[r2SCAN+D4] CuScS2 (space group P3m1): mean atomic volume = 17.9 A^3/atom [lab value: volume = 18.40 Å³/atom (diffraction)]
[rev-vdW-DF2] Rb2O (space group P-3m1): mean atomic volume = 29.9 A^3/atom [lab value: Rb2O (Fm-3m): volume = 25.52 Å³/atom (diffraction)]
[HSE06 hybrid DFT] CuAsTe₂ (space group #156): mean atomic volume = 25.8 A^3/atom
[r2SCAN meta-GGA] LaNi₂Pt₃ (space group #191): mean atomic volume = 16.8 A^3/atom
[r2SCAN meta-GGA] tantalum(III) nitride (TaN) (space group #194): mean atomic volume = 10.6 A^3/atom [lab value: TaN (P6/mmm): volume = 11.28 Å³/atom (diffraction)]
[r2SCAN meta-GGA] KFeSeS (space group #12): mean atomic volume = 27.1 A^3/atom
[r2SCAN meta-GGA] TaSn₂ (space group #70): mean atomic volume = 22.4 A^3/atom [lab value: volume = 22.04 Å³/atom (diffraction)]
[r2SCAN meta-GGA] Na₂PtSe₂ (space group #36): mean atomic volume = 22.5 A^3/atom
[r2SCAN+rVV10] In₂ZrBr₆ (space group #225): mean atomic volume = 31.5 A^3/atom
[r2SCAN+rVV10] Ca₂H₂Te₃ (space group #12), spin-unpolarized: mean atomic volume = 27.0 A^3/atom
[r2SCAN meta-GGA] Pd₃Bi (space group #51): mean atomic volume = 17.3 A^3/atom
[r2SCAN+rVV10] HgScGaI6 (space group P312): mean atomic volume = 37.8 A^3/atom
[r2SCAN meta-GGA] LaYO2Se (space group P3m1): mean atomic volume = 19.1 A^3/atom
[r2SCAN meta-GGA] LiP5 (space group Cmc21): mean atomic volume = 21.6 A^3/atom [lab value: LiP5 (Pna21): volume = 18.74 Å³/atom (diffraction)]
[r2SCAN+rVV10] YP₁₂I₃ (space group #2): mean atomic volume = 25.4 A^3/atom
[HSE06 hybrid DFT] PbHfO3 (space group Amm2): mean atomic volume = 14.4 A^3/atom [lab value: PbHfO3 (Pbam): volume = 13.97 Å³/atom (diffraction)]
[r2SCAN+rVV10] Li₃H₂ (space group #164): mean atomic volume = 10.2 A^3/atom
[r2SCAN meta-GGA] RbAuZn2 (space group R-3m): mean atomic volume = 27.2 A^3/atom
[BEEF-vdW] beta-zirconium monosilicide: mean atomic volume = 17.6 A^3/atom [lab value: volume = 17.49 Å³/atom (diffraction)]
[r2SCAN meta-GGA] LiPt₂Cu (space group #194): mean atomic volume = 13.7 A^3/atom
[r2SCAN+rVV10] CsHgAs (space group #194): mean atomic volume = 34.2 A^3/atom
[r2SCAN meta-GGA] KCdAs (space group #129): mean atomic volume = 27.6 A^3/atom
[r2SCAN meta-GGA] Li₂MgGa₃ (space group #166): mean atomic volume = 16.6 A^3/atom
[r2SCAN+rVV10] Y2C2Se (space group C2/m): mean atomic volume = 17.8 A^3/atom
[r2SCAN meta-GGA] Ta₅AlC₄ (space group #166): mean atomic volume = 12.5 A^3/atom
[r2SCAN+rVV10] SbTeBr (space group #62): mean atomic volume = 32.8 A^3/atom
[r2SCAN meta-GGA] CsHgTaTe₄ (space group #82): mean atomic volume = 40.2 A^3/atom
[r2SCAN+U] Mg₂CoMoO₆ (space group #146): mean atomic volume = 10.6 A^3/atom
[r2SCAN meta-GGA] CuAu-type NbIr: mean atomic volume = 15.8 A^3/atom [lab value: volume = 15.66 Å³/atom (diffraction)]
[r2SCAN+rVV10] Zn₂GaTe₂Cl₃ (space group #5): mean atomic volume = 28.1 A^3/atom
[r2SCAN meta-GGA] Pt₃ZnGa₂ (space group #191): mean atomic volume = 17.5 A^3/atom
[r2SCAN meta-GGA] NaBaCoH₆ (space group #216): mean atomic volume = 12.1 A^3/atom